Computed values

wurtzite zinc oxide (P6_3mc), +1.2% biaxial strain in the (0001) plane
functional: PBEsol
aggregate compressional wave velocity V_P: 5.838 km/s
aggregate shear-wave velocity V_S: 2.670 km/s
Debye temperature Θ_D from the average sound velocity: 392.1 K
experimental value: unstrained ZnO (P63mc): longitudinal speed of sound 6.4 km/s (300 K), transverse speed of sound 3 km/s, Debye temperature 414 K (calorimetric, T→0 limit from published cryogenic heat capacities)

zinc blende boron phosphide, -2% uniaxial strain along [111]
functional: PBEsol
aggregate compressional wave velocity V_P: 11.48 km/s
aggregate shear-wave velocity V_S: 7.401 km/s
Debye temperature Θ_D from the average sound velocity: 1077 K
experimental value: unstrained BP (F-43m): Debye temperature 950 K (calorimetric, T→0 limit from published cryogenic heat capacities)

IrRu (P4/mmm)
functional: PBEsol
aggregate compressional wave velocity V_P: 6.293 km/s
aggregate shear-wave velocity V_S: 3.742 km/s
Debye temperature Θ_D from the average sound velocity: 515.7 K